Computed values

formula, symmetry, case, functional, remark, result, measured
Fe2RuPb, Fm-3m, "(110) surface, 4.3 Å film", PBEsol, doubtful, average DOS within approximately ±0.2 eV of the Fermi level 0.991 states/eV per atom, -
monoclinic yttrium tantalate(010), P2/c, 5.4 Å thick, PBE0@PBE, -, computed minimum direct band gap 7.479 eV, "bulk YTaO4 (C2/c): optical gap 5.0 eV (single crystal, absorption edge from Tauc plots of polarized transmittance)"
ilmenite-type ZnTiO3, R-3, "(0001) surface, 13.8 Å film", PBEsol, -, computed bandgap 3.12 eV, bulk ZnTiO3 (R-3): band gap 3.1 eV
trigonal InGaAlP3, P3m1, -, PBEsol, -, mean atomic volume 21.9 A^3/atom, -
monoclinic zirconium titanate(001), P2_1, 10.3 Å thick, r²SCAN, -, ionization energy 4.43 eV, -
trigonal W2MoCrN4, P-3m1, "neutral W vacancy, supercell size: 32 atoms", HSE06, "doubtful: the cells may be in different spin or electronic states, so their differences needn't come from the stated change", total magnetization of the cell 11.83 Bohr magnetons, -
orthorhombic SnSiO4(010), Cmmm, 9.7 Å thick, PBE, doubtful: it includes the strain energy of another functional's geometry, γ_surf 1.16 J/m², -
monoclinic Sn2Si6Ge5C3, C2, -, MACE-MPA-0 (machine-learned potential), doubtful: it relaxed to a cell whose proportions differ from the given one's by over 8%, heat of formation 0.35 eV/atom, -
tetragonal SrYCoO4, I4mm, "substitutional Ca on the Sr site, 1/5 substitution", PBEsol, -, average DOS within approximately ±0.4 eV of the Fermi level 0.271 states/eV per atom, -
monoclinic SnPtS4, P2/m, "neutral native S interstitial, supercell size: 24 atoms", PBE+D3(BJ), -, max. displacement of host atoms 1.377 angstrom, -
cubic gold(311), Fm-3m, 11.1 Å thick, PBE+D3(BJ), -, average DOS within approximately ±0.2 eV of the Fermi level 0.318 states/eV per atom, -
trigonal SnSiGe2, P3m1, "substitutional B on the Si site (site 3 of 3), 1/9 substitution", MACE-MPA-0 (machine-learned potential), -, substitution energy E_sub 1.45 eV, -
cubic La3BiAl4O12, Im-3m, -, MACE-MPA-0 (machine-learned potential), -, heat of formation -3.13 eV/atom, -
monoclinic SiGe5N8, Pm, "neutral N vacancy (site 4 of 8), supercell size: 28 atoms", PBE, -, mean radial displacement of the defect's first coordination shell (positive outward) -0.098 angstrom; max. displacement of host atoms 0.118 angstrom, -
rock-salt magnesium oxide(001), -, 4.3 Å thick, PBE+D3, -, γ_surf 1.24 J/m², "surface energy 1.2 J/m² ((001) face, extrapolated to 0 K, cleavage or contact angle)"
monoclinic Ge2BiSbTe5, Cm, "neutral Te vacancy (site 4 of 5), 36 atoms per supercell, pure elements as reference", LDA, doubtful: it includes the strain energy of another functional's geometry, defect formation enthalpy ΔHf 1.63 eV, -
Cd2Zn3S5, R3m, "(11-20) surface, 5.9 Å film", MACE-MPA-0 (machine-learned potential), -, γ_surf 0.36 J/m², -
SrIn2S4, Cccm, -, PBE, -, computed bandgap 2.17 eV, -
hexagonal MoTaTe4, P-6m2, "substitutional Sb on the Mo site, 1/4 substitution", vdW-DF-C09, "doubtful: the cells may differ in a second way, such as a distortion that only some of them made, so their differences needn't come from the stated change", average DOS within approximately ±0.4 eV of the Fermi level 0.622 states/eV per atom, -
2H-molybdenum ditelluride, -, "nanosheet, 1-layer-thick film", r2SCAN+rVV10, -, mean NN distance 2.723 angstrom; geometric thickness (center to center of the outermost atoms) 3.594 angstrom; lattice parameter a 3.543 angstrom, -
Pt, -, "(111) film, about 9 Å thick, with Ru for the outermost Pt", PBE, -, work function 5.29 eV, -
InGaN2, P3m1, "neutral In-on-Ga antisite, 36-atom cell, from the pure elements", PBE, doubtful: it includes the strain energy of another functional's geometry, defect formation enthalpy ΔHf 1.17 eV, -
scandium nitride, -, "(001) surface slab, ≈9 Å thick, Sc → Y substitution at the outermost Sc sites", HSEsol, -, ionization energy 2.85 eV, -
CsI3, Pnma, "(001) surface, 5.0 Å film", r²SCAN, -, computed minimum direct band gap 2.377 eV, bulk CsI3 (Pnma): band gap 1.79 eV (single crystal)
LuNbO4, P2/c, -, r²SCAN, -, hole effective mass mh* harmonically averaged over directions 1.706 mₑ, -
orthorhombic Ba2TiSnO6, Pmm2, "substitutional F on the O site (site 5 of 5), 1/24 substitution", PBE, -, lattice parameter a 4.115 angstrom; b lattice parameter 8.167 angstrom; c lattice constant 4.177 angstrom; ⟨dNN⟩ at the dopant site 2.253 angstrom; change in cell volume per atom 0.702 %, -
monoclinic Zr3MoC4, C2/m, -, PET-OMAD-S (machine-learned potential), -, K0 237 GPa, -
orthorhombic HfTiSi4, F222, "neutral Si vacancy (14-fold site), 36 atoms per supercell, pure elements as reference", PBE, doubtful: it includes the strain energy of another functional's geometry, defect formation enthalpy ΔHf 2.15 eV, -
monoclinic ZnSiPAs(010), Cc, 3.9 Å thick, r²SCAN, -, mean NN distance 2.248 angstrom; distance between the top and bottom atomic planes of the slab 2.965 angstrom; shortest interatomic distance d_min 2.157 angstrom, -
A-type yttrium oxide(11-20), -, 11.0 Å thick, PBE, -, ionization energy 4.31 eV, -
rhombohedral CdZnO2(11-20), R3m, 10.1 Å thick, PBEsol, -, ionization energy 5.74 eV, -
tetragonal Ca2TiRuO6, P4/mmm, -, r2SCAN+rVV10, -, magnetization M 0.10 μB per atom, -